Formula; Symmetry; Case; experimental value; Method; Remark; Result
tetragonal Rb2PbF2I4; I4/mmm; -; -; DFT-HSE06; -; me* 0.45 mₑ
rhombohedral tristrontium dibismuthide; R-3c; -; -; DFT (LDA); doubtful: it includes the strain energy of another functional's geometry; energy difference ΔE with respect to the R-3 phase 119.6 meV per atom
CsCoCl3; P63/mmc; -; ordered moment = 3.11 μB (single crystal, for Co, neutron diffraction); PBEsol+U; -; largest local magnetic moment (spin contribution) 2.633 Bohr magnetons
CuFePb; P4/nmm; on the lattice of CuFeSb; -; DFT-r2SCAN; doubtful; M_orb for the most magnetic atomic species 0.048 Bohr magnetons
In2HfBr2I4; C2/m; -; -; DFT-HSE06; -; average nearest-neighbor distance at the 6-coordinate Hf site 2.759 Å
güggenite (MgCu2O3); -; -; -; DFT-r2SCAN; -; D(E) averaged from about 0.4 eV below to about 0.4 eV above EF 0.351 states/eV per atom
cubic Pb3GeO5; P-43m; -; -; DFT-HSE06; -; "calculated direct gap Eg,dir 2.653 eV; harmonic average of the effective mass of holes over crystal directions 0.660 mₑ"
tetragonal Ba2RuZnN; P4/mmm; -; -; DFT-HSE06; without LO-TO splitting; highest-frequency Γ mode without LO–TO splitting 641 cm^-1
orthorhombic V4CrMo; Cmmm; -; -; DFT-PBEsol; -; volume 13 Å³ per atom
rhombohedral As2S2Se; R-3m; under biaxial strain of +1.5% in the (0001) plane; -; DFT-r2SCAN; -; me* 0.19 mₑ
orthorhombic Ba2SrY3Ag3Sn3; Imm2; under biaxial strain of -2% in the (100) plane; -; DFT-r2SCAN; -; "D(E) averaged from about 0.4 eV below to about 0.4 eV above EF 0.499 states/eV per atom; strain-induced change in total energy 5.249 meV per atom; mean in-plane stress σ∥ (positive = tensile) -1.520 GPa"
rhombohedral ordered Sn0.5Ge0.5Se0.5Te0.5; R3m; -; -; vdW-DF3-opt1; doubtful: the gap is so narrow that the bands may be inverted; harmonic average of the effective mass of holes over crystal directions 0.253 mₑ